Simulation summary

Ta3Nb3Sn2 (Pmm2), +1% uniaxial strain along [100] by PBEsol → volume 18.3 Å³/atom
TaNb2CN2 (C2), +2.4% biaxial strain in the (100) plane by PET-OMat-S (machine-learned potential) → volume 11.6 Å³/atom
Zr-Ta-Cu compound ZrTaCu2 (P4mm, no. 99), P = 2 GPa by PBE → volume 16.0 Å³/atom
HZO (HfZrO4) (C2/m, no. 12), biaxial ε_∥ = +0.5%, (010) plane by MACE-MPA-0 (machine-learned potential) → volume 11.2 Å³/atom
Y2CdS4 thiospinel, biaxial ε_∥ = -1.5%, (001) plane by LDA → volume 23.7 Å³/atom
ZnPb3O4 (zinc lead oxide) (P4mm, no. 99) by MACE-MPA-0+D3(BJ) (machine-learned potential) → volume 18.4 Å³/atom
CoMg3O4 (cobalt magnesium oxide) (Pm, no. 6) by MACE-MPA-0 (machine-learned potential) → volume 12.2 Å³/atom
La (Im-3m) by r²SCAN → volume 38.5 Å³/atom; vs measured: La (Fm-3m): volume = 37.03 Å³/atom (diffraction)
MgCdZn2Si2O8 (C2, no. 5) by PBEsol → volume 12.0 Å³/atom
Hf-Sn compound Hf3Sn (Fm-3m, no. 225) by PBE → volume 21.9 Å³/atom
MnNbSi2 (manganese niobium silicide) (P2_1, no. 4), +1.6% uniaxial strain parallel to [010] by MACE-MPA-0 (machine-learned potential) → volume 14.5 Å³/atom
Si7C (P-43m, no. 215) by PBEsol → volume 17.2 Å³/atom